Calculated properties

crystal, space group, system, lab value, functional, remark, result
Sr2SF2, No. 164, -, -, an estimate of Ce³⁺'s light (r2SCAN+U ΔSCF and a learned potential's force constants), -, predicted Stokes shift ΔS of the Ce³⁺ activator 0.21 eV; estimated PL linewidth of each Ce(III) doublet component at T = 300 K 178 meV
Sn3Te4, R-3m, -, -, r2SCAN+rVV10, -, cell volume per atom 31.8 Å^3/atom
NaMnAsO4, Pnma, -, volume 12.76 Å³/atom (diffraction), r2SCAN+rVV10, -, cell volume per atom 12.5 Å^3/atom
La2NiSi, Amm2, -, -, DFT-r2SCAN, -, magnetic moment 0.00 Bohr magnetons per atom
BaHoAgTe3, Cmcm, (011) surface, -, DFT-r2SCAN, 4f levels left out, ionisation energy 4.93 eV
Zn15Ge17O48, No. 146, treated as non-magnetic, -, r2SCANh, -, cell volume per atom 9.9 Å^3/atom
NaSrHfNbO6, No. 216, -, -, DFT-HSE06, -, cell volume per atom 13.1 Å^3/atom
B19 WIr, -, (100) face, -, DFT-r2SCAN, -, surface formation energy 2.85 J/m^2
Mg3HgTe4, No. 215, Se(i) defect, -, "r2SCAN+rVV10, against HSE06's band edges", -, position of the defect's donor level below E_CBM 1.56 eV; deepest defect level measured from the nearest band edge 0.43 eV
Mg4ZnSe5, No. 160, P(Se) defect, -, "r2SCAN+rVV10, against HSE06's band edges", -, deepest defect level measured from the nearest band edge 1.18 eV; position of the defect's donor level below E_CBM 2.45 eV; P acceptor transition level relative to the VBM 1.18 eV
Co3S4, Fd-3m, interstitial B, -, DFT-r2SCAN, -, E_bind (single B interstitial) -1.03 eV; volume change on inserting one B atom 4.7 Å³; net cell magnetic moment change ΔM for one added B atom 1 μ_B
CoZr7O16, No. 1, -, -, DFT-r2SCAN, -, G 78 GPa; elastic modulus 207 GPa
AlAsSe3, No. 36, -, -, r2SCAN+rVV10, -, hydrogenic acceptor level depth EA − EV 20.1 meV; orbit radius of an acceptor-bound hole in the hydrogenic model 15.5 angstrom; static dielectric constant for point-charge screening 23.9
Sc5In2Bi2, No. 64, -, -, DFT-r2SCAN, the magnetic order is undecided, magnetic moment 0.09 Bohr magnetons per atom
EuI3, No. 63, (041) face, -, r2SCAN+rVV10, -, surface formation energy 0.17 J/m^2
Hf4SnN3, No. 194, -, -, DFT-r2SCAN, -, calculated energy gap 0.00 eV